Computed values

rev-vdW-DF2 run on GeMo2SnTe6 [R3], ε_biax = -1.5% in the (0001) plane finished: volume = 28.8 Å³ per atom
DFT (r2SCAN) run on Ta [Im-3m], ε_biax = +3% in the (110) plane finished: volume = 18.6 Å³ per atom [measured: unstrained Ta (Im-3m): volume 18.06 Å³/atom (diffraction)]
DFT (PBE) run on GaAlNAs [P3m1], +1.5% strain applied along the [0001] axis finished: volume = 16.7 Å³ per atom
DFT (PBEsol) run on W3CrO12 [P4/mmm] finished: volume = 13.3 Å³ per atom
DFT (PBEsol) run on Ba2MnFeO6 [P4/mmm], ε_biax = +2% in the (001) plane finished: volume = 12.0 Å³ per atom
PET-OMat-S (machine-learned potential) run on TiTaSiGe [Pmmm], ε_biax = +1.5% in the (001) plane finished: volume = 16.1 Å³ per atom
RPBE run on spinel LiTi2O4, ε_biax = -1.5% in the (001) plane finished: volume = 10.9 Å³ per atom [measured: unstrained LiTi2O4 (Fd-3m): volume 10.55 Å³/atom (diffraction)]
DFT (PBEsol) run on Li5PS4Cl2 [Amm2], +1% biaxial strain in the (001) plane finished: volume = 18.3 Å³ per atom
PBE+D3(BJ) run on Mg6O4SeS [P-3m1] finished: volume = 12.5 Å³ per atom
DFT (PBE) run on Ga2NP [P3m1] finished: volume = 16.1 Å³ per atom
DFT (PBE) run on SrTiO3 [R3m], ε_biax = +2.25% in the (11-20) plane finished: volume = 12.8 Å³ per atom [measured: unstrained SrTiO3 (Pm-3m): volume 11.91 Å³/atom (diffraction)]
DFT (PBEsol) run on Ba2LaTaO6 [R-3] finished: volume = 16.0 Å³ per atom
PBE+D3 run on CuAu-I ordered InGaAs2 [P-4m2] finished: volume = 26.3 Å³ per atom
SevenNet-l3i5 (machine-learned potential) run on In2CO [R3m] finished: volume = 17.0 Å³ per atom
PBE+D3(BJ) run on BiVS4 [P-6m2] finished: volume = 20.0 Å³ per atom
MACE-MPA-0 (machine-learned potential) run on Y3Sc2AlN6 [Cm], ε_biax = -0.8% in the (100) plane finished: volume = 12.7 Å³ per atom
rigid-ion Morse (force field) run on ordered Ge0.25Si0.75O2 [P2/m], ε_biax = -2% in the (010) plane finished: volume = 8.4 Å³ per atom
DFT (r2SCAN) run on Cs2SnI6 [Fm-3m] finished: volume = 46.1 Å³ per atom [measured: volume 43.67 Å³/atom (293 K, diffraction)]
PET-OMat-S (machine-learned potential) run on VFeNiSi [I-4m2] finished: volume = 11.4 Å³ per atom
PET-OMat-S (machine-learned potential) run on PdNiGeSi [P4mm], ε_biax = +0.8% in the (100) plane finished: volume = 13.9 Å³ per atom
DFT (PBE) run on tetragonal HfO2, ε_biax = +0.8% in the (001) plane finished: volume = 11.5 Å³ per atom [measured: unstrained HfO2 (P21/c): volume 11.53 Å³/atom (diffraction)]
DFT (PBEsol) run on Ga3AlN2P2 [Cm] finished: volume = 15.2 Å³ per atom
SevenNet-l3i5 (machine-learned potential) run on Mg4Sb2O [I4/mmm] finished: volume = 19.5 Å³ per atom
GFN1-xTB (tight binding) run on WSSe [P-6m2], P-6m2 configuration, 35% heteroatomic pairs finished: volume = 17.8 Å³ per atom
PET-OMAD-S (machine-learned potential) run on FeCoAs2 [Pmn21], ε_biax = +2.4% in the (001) plane finished: volume = 13.2 Å³ per atom
PET-OMat-S (machine-learned potential) run on Zr4Ge3Sn [P3m1], -1.2% biaxial strain in the (0001) plane finished: volume = 22.0 Å³ per atom
DFT (r2SCAN) run on GaSbPAs [R3m] finished: volume = 28.7 Å³ per atom
PET-MAD-S 1.6 (machine-learned potential) run on InB2Sb3 [P3m1], at 1.5 GPa finished: volume = 22.3 Å³ per atom
DFT (PBEsol) run on Nb2O5 [Cmmm], -1% uniaxial strain along [001] finished: volume = 13.6 Å³ per atom [measured: unstrained Nb2O5 (C2/c): volume 11.91 Å³/atom (diffraction)]
DFT (PBEsol) run on Cd [Fm-3m] (remark: doubtful) finished: volume = 21.1 Å³ per atom [measured: Cd (P63/mmc): volume 21.59 Å³/atom (diffraction)]
DFT (PBE) run on Li5Bi [R32] finished: volume = 19.8 Å³ per atom
PET-OMat-S (machine-learned potential) run on ordered Zn0.25Cd0.75O [Pm-3m] finished: volume = 13.0 Å³ per atom